Computed values

## BaZnOS(11-20) slab (P3m1), 8.0 Å thick layer
DFT-HSE06 results
calculated band gap Eg: 3.58 eV
lab value: bulk BaZnOS (Cmcm): band gap = 3.9 eV (powder, diffuse reflectance)

## Pb4Sn3S5Se2 (Cm), indium incorporated on the tin sublattice (In(Sn)) (site 1 of 3), 1 out of 9
PET-OMat-S (machine-learned potential) results
substitutional energy: 0.13 eV

## MoNiAu2 (P4mm), (110) surface, 5.8 Å film
HSE12 results
mean density of states in a window of roughly ±0.2 eV centred on EF: 0.527 states/eV per atom

## NiCu2Zn3(110) slab (P4/mmm), 7.6 Å thick layer
DFT (LDA) results
remark: doubtful: it includes the strain energy of another functional's geometry
surface formation energy: 1.76 J m⁻²

## fergusonite LaNbO4, cadmium incorporated on the lanthanum sublattice (Cd(La)), 1 out of 4
DD-RSH-CAM results
calculated width of the largest electronic gap close to EF: 4.933 eV
calculated energy gap between occupied and unoccupied states: 0.681 eV
total spin magnetic moment of the cell: 1 μ_B
highest spin magnetic moment among all atomic sites: 0.343 μ_B
lab value: undoped LaNbO4 (monoclinic fergusonite, C2/c): band gap = 4.35 eV (powder, UV-vis diffuse reflectance)

## MnFe2Ni2 (R-3m)
r²SCAN+rVV10 results
magnetization M: 2.21 μB per atom

## CaF2 (Fm-3m)
TPSS results
calculated width of the largest electronic gap close to EF: 7.923 eV
calculated energy gap between occupied and unoccupied states: 7.923 eV
lab value: band gap = 12.6 eV

## AuTlBr4 (C2/m), sheet, 4 layers thick
rVV10 results
calculated band gap Eg: 0.64 eV

## TaNb6 (I4/mmm), (100) surface, 6.5 Å film
HISS results
calculated band gap Eg: 0.00 eV

## Sr2SbBr (R-3m)
PET-MAD-S 1.6 (machine-learned potential) results
c44: 16.87 GPa
Poisson's ratio (Voigt–Reuss–Hill average): 0.230
polycrystalline longitudinal elastic wave velocity vl: 3.376 km s⁻¹
speed of sound (shear waves, polycrystal): 1.999 km s⁻¹
Debye temperature derived from elastic moduli: 198.2 K

## LaFeO3 (R-3c), (11-20) surface, 8.2 Å film
DFT-r2SCAN results
WF: 4.19 eV

## La2Al2Se(11-20) slab (R-3m), 8.7 Å thick layer
DFT-HSE06 results
WF: 3.44 eV

## Mg2Rh9Zn (P4/mmm), ruthenium incorporated on the rhodium sublattice (Ru(Rh)) (site 1 of 4), 1 out of 36
PET-MAD-S 1.6 (machine-learned potential) results
substitutional energy: 0.53 eV

## GeS2 (P4_2/nmc), bismuth incorporated on the germanium sublattice (Bi(Ge)), 1 out of 8
HSE06+D3(BJ) results
substitutional energy: 2.06 eV

## Ti4FeRh(110) slab (P4/mmm), 4.2 Å thick layer
PET-OMat-S (machine-learned potential) results
surface formation energy: 1.75 J m⁻²

## Mg3Zn8Ga (Cm), neutral magnesium vacancy (V(Mg)) (next to 4 Mg and 12 Zn), 36-atom host supercell
DFT-PBEsol results
mean outward NN displacement Δr around the defect: -0.032 Å
maximum change in position of a host atom: 0.137 Å

## Ti4Mo3(100) slab (C2/m), 9.5 Å thick layer
DFT (LDA) results
calculated band gap Eg: 0.00 eV

## Ag2SnSeTe2 (Cmc2_1)
DFT-HSE06 results
calculated band gap Eg: 0.60 eV

## CuHg2AlS4 (I-4)
DFT (LDA) results
cell volume per atom: 20.8 Å³/atom

## HfZr3O8 (C222), Y substituting for Zr (site 1 of 2), 1 in 12
DFT-PBEsol results
remark: doubtful: the moment doesn't fit the electron count, so bands are partly filled on this k-mesh
calculated width of the largest electronic gap close to EF: 3.955 eV
calculated energy gap between occupied and unoccupied states: 0.000 eV

## Ge8SSe2Te5 (P1), neutral selenium vacancy (V(Se)) (site 2 of 2), 48-atom supercell, referenced to the pure elements
DFT-HSE06 results
remark: doubtful: it includes the strain energy of another functional's geometry
energy of formation: 2.45 eV

## ordered ZnS0.5Se0.5 (Pm), neutral selenium-on-sulfur antisite defect (Se(S)) (site 3 of 4), 32-atom supercell, referenced to the pure elements
DFT-PBEsol results
energy of formation: 0.34 eV

## AgGaS2 (Pmn21), (100) surface, 7.8 Å film
r²SCAN+D3(BJ) results
remark: doubtful: it includes the strain energy of another functional's geometry
surface formation energy: 0.39 J m⁻²

## Mg2PbS3 (P-3m1), (11-20) surface, 7.6 Å film
DFT-r2SCAN results
surface formation energy: 0.56 J m⁻²